[DFT (PBEsol)] Mg4S2SeTe (P3m1), -2% biaxial strain in the (0001) plane (remark: without LO-TO splitting): highest phonon wavenumber at q = 0 (without LO–TO splitting) = 367 1/cm
[hybrid DFT (HSE06)] BaAs2O6 (C2/c), +0.75% uniaxial strain along [001]: cell parameter a = 7.408 Å, lattice constant b = 17.79 Å, c lattice constant = 5.039 Å, density = 4.935 g/cm3, mean nearest-neighbor separation = 1.848 Å, shortest bond length from O to its first coordination sphere = 1.652 Å
[DFT (PBEsol)] Zn2Pd9Fe (P4/mmm): total magnetic moment per atom = 0.33 Bohr magnetons per atom
[MS0] Sc5Ge3 (P6_3/mcm), +3% biaxial strain in the (0001) plane: theoretical VBM–CBM gap = 0.00 eV
[hybrid DFT (HSE06)] AlV2 (Cmcm): theoretical VBM–CBM gap = 0.00 eV
[hybrid DFT (HSE06)] SnAu2Sb2 (R-3m), -3% biaxial strain in the (0001) plane: volume per atom = 23.7 A^3/atom
[PBEsol+DMFT] hcp Co (P63/mmc), -2.4% uniaxial strain along [1-100]: theoretical VBM–CBM gap = 0.00 eV; vs expt.: unstrained Co (P63/mmc): band gap = 0 eV (a metal, no gap)
[hybrid DFT (HSE06)] HgTa3N (Cmcm): theoretical VBM–CBM gap = 0.00 eV
[DFT (r2SCAN)] Ge4SO7 (R3): density = 6.013 g/cm3, mean nearest-neighbor separation = 1.916 Å, cell parameter a = 7.324 Å, c lattice constant = 7.750 Å, average nearest-neighbor distance at the 6-coordinate Ge site = 2.029 Å
[DFT (r2SCAN)] ordered Nb2In0.5Ga0.5C (P-6m2), -2.4% biaxial strain in the (0001) plane: DOS near E_F (about ±0.2 eV) = 0.412 states/eV per atom, E_strained − E_unstrained = 16.60 meV atom⁻¹, mean in-plane stress σ_∥ (positive = tensile) = -7.490 GPa
[HSE06+D3] Sr2SeI2 (R-3m), on the lattice of Sr2TeI2: theoretical smallest valence-to-conduction band gap at the same k-point = 4.126 eV, isotropic shear modulus μ (Hill approximation) = 5.59 GPa, Young's modulus E in the Hill approximation = 13.17 GPa, C11 = 30.20 GPa, C12 = 5.06 GPa, C13 = 1.37 GPa
[DFT (PBEsol)] Fe5V4Ge (P4/mmm): DOS near E_F (about ±0.2 eV) = 1.142 states/eV per atom, spin polarization ratio near the Fermi energy = 62.52 %, max. atomic spin moment m_s = 0.970 μ_B, magneto-crystalline anisotropy energy per atom (positive values indicate an easy axis) = 0.003 meV atom⁻¹, magneto-crystalline anisotropy energy (MAE) per volume (positive values favour an easy axis) = 0.039 MJ/m³, μ_orb of the most magnetic element = 0.007 μ_B
[HSE12] ZrNbGe2 (P-6m2), at 5 GPa: DOS near E_F (about ±0.2 eV) = 0.356 states/eV per atom, mean carrier speed at the Fermi energy = 7.423 10⁵ m/s
[hybrid DFT (HSE06)] In3Cu3Pd2 (P-62m) (remark: doubtful: it includes the strain energy of another functional's geometry): E_form = -0.30 eV/atom
[DFT (PBEsol)] Cu6YLaCa (P6/mmm): density = 6.402 g/cm3, mean nearest-neighbor separation = 2.624 Å, cell parameter a = 7.300 Å, c lattice constant = 7.297 Å, average nearest-neighbor distance at the 12-coordinate Y site = 3.027 Å
[hybrid DFT (HSE06)] Sn2Au2Co (P3m1): volume per atom = 19.3 A^3/atom
[DFT (r2SCAN)] PtCoRhTa (Pmmm), +0.5% uniaxial strain along [001]: total magnetic moment per atom = 0.23 Bohr magnetons per atom
[DFT (r2SCAN)] NiBaF6 (R-3m): volume per atom = 13.4 A^3/atom
[r2SCAN+rVV10] CdI2-type SnSe2, -0.75% biaxial strain in the (10-10) plane: volume per atom = 26.1 A^3/atom; vs expt.: unstrained SnSe2 (P-3m1): volume = 25.64 Å³/atom (diffraction)
[hybrid DFT (HSE06)] PbC2O4 (C2/c), +1.6% biaxial strain in the (010) plane: theoretical smallest valence-to-conduction band gap at the same k-point = 4.357 eV
[optB88-vdW] ordered CrSeCl0.5I0.5 (Pmm2): total magnetic moment per atom = 1.00 Bohr magnetons per atom
[SevenNet-0 (machine-learned potential)] LaCoNiGa5 (C2/c): isotropic shear modulus μ (Hill approximation) = 21.56 GPa, Young's modulus E in the Hill approximation = 59.84 GPa, highest zone-center phonon frequency of the computed cell = 299.0 1/cm, energy relative to the Imm2 ordering = 1.620 meV atom⁻¹, Hill-averaged Poisson ratio = 0.388, longitudinal sound speed in the polycrystalline material = 4.009 km s⁻¹
[PET-OMAD-S (machine-learned potential)] Pd8PtLi3 (R-3m): bulk elastic modulus = 128 GPa
[MACE-MPA-0 (machine-learned potential)] CuNbMo14 (Cmmm): frequency of the lowest Γ-point optical mode (negative values denote imaginary frequencies) = 95.94 1/cm